DFT results

With RPBE, we obtain for Sn3Ge3Se3Te2S (Amm2) (remark: doubtful: it includes the strain energy of another functional's geometry) a heat of formation of -0.15 eV per atom.
Calculations on zinc blende AlN with HSE06@PBE yield a calculated Eg (direct) of 5.491 eV. In experiments on AlN (F-43m), the smallest direct gap is 5.93 eV (film, spectroscopic ellipsometry).